First-principles data

formula; symmetry; lab value; theory; E_f [eV/atom]
tetragonal dysprosium nickel phosphide (DyNi₂P₂); I4/mmm; -; PBEsol; -1.13
monoclinic calcium lead tin bromide (Ca₅Pb₂SnBr₁₆); Cm; -; HSEsol; -1.74
BaRuB; P4/nmm; -; r2SCAN; -0.31
orthorhombic Ba₄SbCl₅; Immm; -; r2SCAN; -2.50
cubic BaSrHfSnO₆; F4̄3m; -; r2SCAN; -3.06
orthorhombic Er-Pd-Ga compound ErPdGa₂; Cmcm; -; r2SCAN; -0.86
monoclinic Hf-Ni-Pt compound Hf₂Ni₆Pt; C2/m; -; r2SCAN; -0.48
W17O47; P2/m; -; r2SCAN+U+rVV10; -2.18
V2Ru; I4/mmm; -; r2SCAN; -0.38
rhombohedral scandium bismuth sulfide (Sc₂BiS); R3̄m; -; r2SCAN+rVV10; -1.43
C15 YRh₂; -; formation enthalpy -196 kJ/mol (by direct-synthesis calorimetry); r2SCAN; -0.77
monoclinic lithium tin selenide (Li₂Sn₂Se₃); C2/m; -; r2SCAN; -0.82
4H-SiC; P63mc; formation enthalpy -66.6 kJ/mol (4H); r2SCAN+rVV10; -0.32
orthorhombic strontium copper oxide (Sr₂CuO₃); Immm; -; r2SCAN; -2.32
tetragonal Pr-Ir-Zn compound PrIr₂Zn₉; I4₁/amd; -; r2SCAN; -0.34
NbSiO4; Amm2; -; r2SCAN; -2.81
monoclinic CaGeSe₂; Pm; -; r2SCAN; -1.24
cubic yttrium silicide (Y₄Si₃); I4̄3d; -; r2SCAN; -0.83
rhombohedral Sc₃O₃(AsO₄); R3m; -; HSE06; -2.95
monoclinic hafnium tantalum nitride (Hf₅TaN₃); C2/m; -; r2SCAN; -1.28
monoclinic beryllium chromium oxide (Be₁₅CrO₁₆); Cm; -; r2SCAN; -2.82
orthorhombic strontium lutetium zirconium oxide (Sr₂₃LuZr₄O₃₂); Cmmm; -; r2SCAN; -3.15
orthorhombic GdO(NO₃); Cmme; -; r2SCAN+rVV10; -1.77
monoclinic lanthanum titanium oxide (La₂Ti₃O₉); C2/m; -; r2SCAN; -3.54
Zr3Ni3Sb4; I-43d; -; HSE06+D3; -0.93
tetragonal RuBe₄Cd₃Sn₈P₁₆; I4̄; -; r2SCAN; -0.18
chalcopyrite AuInTe₂; -; -; r2SCAN+rVV10; -0.24
rhombohedral Pt-Au compound Pt₂Au₃; R3̄m; -; r2SCAN; 0.02
orthorhombic Pd-Ga compound PdGa₆; Cmcm; -; r2SCAN; -0.14
cubic ordered Cd₀.₇₅Zn₀.₂₅S; P4̄3m; -; r2SCAN; -0.84
orthorhombic titanium molybdenum silicide (Ti₂MoSi₆); C222; -; r2SCAN; -0.51
Fe5Ni2; I4/mmm; -; r2SCAN; -0.04